r2SCAN predicts that ZrSc2CaO6 (R3) (+3.6% shear strain between [11-20] and [0001]) (remark: without LO-TO splitting) has a highest optical phonon frequency at Γ of 662 cm⁻¹. HSE06 gives rocksalt lead(II) telluride (+3.6% uniaxial strain along [111]) (remark: without LO-TO splitting) a highest optical phonon frequency at Γ of 23 cm⁻¹. Experimentally, unstrained PbTe (Fm-3m) has a highest zone-centre phonon of 31.7 cm⁻¹ (a transverse optical mode, at 300 K).